Compound  Symmetry  System  Theory  Remark  top zone-centre optical mode [cm^-1]  experiment
Sc₂Co₃Ga  R-3m  at 5 GPa  CHGNet 0.3.0 (machine-learned potential)  without LO-TO splitting  283  -
Mg₆TiO₈  Fm-3m  +1.5% axial strain in the [001] direction  rigid-ion Morse (force field)  without LO-TO splitting  777  -
ZnBiTe  Pmn21  on the lattice of NiBiTe  DFT (PBEsol)  without LO-TO splitting  230  -
MgCdPt₂In₂  P-4m2  -  hybrid DFT (HSE06)  without LO-TO splitting  240  -
CrZrCN  R3m  -  DFT (PBEsol)  not the ground state; without LO-TO splitting  633  -
lithium indium ditelluride  P3m1  -  DFT (PBEsol)  without LO-TO splitting  326  -
chalcopyrite zinc tin antimonide  -  -  DFT (r2SCAN)  without LO-TO splitting  200  -
Li₄NI  P4/nmm  -  HSE06+D3  without LO-TO splitting  750  -
Al2In2PAsSb2  Fmm2  -1% uniaxial strain along [100]  hybrid DFT (HSE06)  without LO-TO splitting  373  -
silicon(II) sulfide  Cmc2₁  +3% (010) biaxial strain  HSE06+D3(BJ)  without LO-TO splitting  589  -
NbW  Fd-3m  -1% axial strain in the [001] direction  hybrid DFT (HSE06)  without LO-TO splitting  260  -
CsCl-type iron monosilicide  -  (111) plane strained biaxially by +2%, remaining dimensions unchanged  hybrid DFT (HSE06)  without LO-TO splitting  326  unstrained FeSi (cubic B20, P213): highest zone-centre phonon 436 cm⁻¹ (Raman scattering)
SrCaBi₂O₆  R3  -0.75% (10-10) biaxial strain  DFT (r2SCAN)  without LO-TO splitting  618  -
YGaV₂O₈  I-4  using the YScV₂O₈ cell parameters  DFT (r2SCAN)  without LO-TO splitting  815  -
VZn₂Ga  P4/mmm  -  hybrid DFT (HSE06)  without LO-TO splitting  270  -
aluminum orthovanadate  Fd-3m  -  DFT (r2SCAN)  without LO-TO splitting  991  -
Sn₃SeTe₂  P-3m1  using the Ge₃SeTe₂ cell parameters  CHGNet 0.3.0 (machine-learned potential)  without LO-TO splitting  131  -
cubic trihafnium tetranitride  -  -  DFT (r2SCAN)  without LO-TO splitting  703  -
TaRhNi  P6₃/mmc  -  HISS  without LO-TO splitting  285  -
In₂Al₃PAs₄  I-4m2  at 4 GPa  DFT (r2SCAN)  without LO-TO splitting  432  -
NaCaBN₂  I-4m2  -  PET-MAD-S 1.6 (machine-learned potential)  without LO-TO splitting  1628  -
Cs₂SrZnBi₂  P-4m2  -  HSE12  without LO-TO splitting  147  -
ZrNb₂Mo  P4/mmm  -  PET-OMat-S (machine-learned potential)  without LO-TO splitting  224  -
β-mercuric sulfide  F-43m  -0.5% axial strain in the [001] direction  PET-MAD-S 1.6+D3(BJ) (machine-learned potential)  without LO-TO splitting  159  HgS (F-43m): highest zone-centre phonon 177 cm⁻¹ (film, optical spectra)